compound & space group & case & experiment & functional & result \\
\hline
HoFe2Ge2 & I4/mmm & neutral Fe vacancy & - & r2SCAN with the RPA's correction & iron vacancy energy E_vac with the random-phase approximation (RPA) correction 1.35 eV \\
monoclinic Zn8NiTa15N32 (zinc nickel tantalum nitride) & C2, monoclinic & (101) facet, no spin & - & r2SCAN meta-GGA & surface energy 1.62 J/m^2 \\
La8InGa7O24 & P-1 & - & - & HSE06 hybrid DFT & net magnetic moment μ 0.00 Bohr magnetons per atom \\
hexagonal V12Al3C8 (vanadium aluminum carbide) & P63/mcm, hexagonal & N interstitial & - & r2SCAN meta-GGA & binding energy E_b of one inserted N atom 0.89 eV; effective volume of one added nitrogen atom 0.5 Å3; total magnetic moment of the cell with one extra N atom relative to the pristine cell 0.00 Bohr magnetons \\
monoclinic ZrSe2S & P21/m, monoclinic & start: HSE06 & - & GW (G₀W₀@HSE06) & theoretical energy gap 1.44 eV \\
full-Heusler GaFeCo2 & - & - & - & r2SCAN meta-GGA & elongation ratio of the Wulff shape 1; flatness of the equilibrium crystal habit 1; area-weighted mean surface energy from the Wulff construction 2.313 J/m^2; E_form (5 nm NP) -0.046 eV/atom; degree of sphericity of the equilibrium crystal habit 0.96 \\
monoclinic Rh2Zr4Te13 (rhodium zirconium telluride) & C2/m, monoclinic & - & - & r2SCAN+rVV10 & compression modulus 28 GPa \\
rhombohedral Nd5Se2S2 & R-3m, rhombohedral & - & - & r2SCAN meta-GGA & ρ_calc 6.41 g cm⁻³; energy above the convex hull of competing phases 47 meV atom⁻¹; DOS at E_F 0.60 per eV per atom \\
rhombohedral LAO & - & - & band gap 5.6 eV (single crystal, optical measurement), density 6.532 g/cm³ (perovskite, from unit-cell volume) & HSE06 hybrid DFT & theoretical minimum vertical gap between the valence and conduction bands 5.52 eV; ρ_calc 6.55 g cm⁻³; energy above the convex hull of competing phases -44 meV atom⁻¹ \\
AuSb & Fm-3m & - & - & r2SCAN+rVV10 & formation energy per atom -0.01 eV/atom \\
YBiSe3 & Pnma & - & - & HSE06+D3 & average volume per atom 24.9 Å³/atom \\
Hf6Pd7Ga16 & Fm-3m & - & - & r2SCAN meta-GGA & G-modulus 52 GPa; Young's modulus E 139 GPa \\
orthorhombic Hf-Zn-Ga compound Hf3Zn4Ga4 & Immm, orthorhombic & - & - & r2SCAN meta-GGA & net magnetic moment μ 0.00 Bohr magnetons per atom \\
orthorhombic Mg15Hf48FeN16 (magnesium hafnium iron nitride) & Fmm2, orthorhombic & - & - & r2SCAN meta-GGA & G-modulus 79 GPa; Young's modulus E 196 GPa \\
triclinic Ga16BePb7Te16Se16 & P1, triclinic & - & - & HSEsol & formation energy per atom -0.52 eV/atom \\
cubic Ca3V5O12 (calcium vanadium oxide) & Ia-3d, cubic & - & - & r2SCAN meta-GGA & formation energy per atom -2.94 eV/atom \\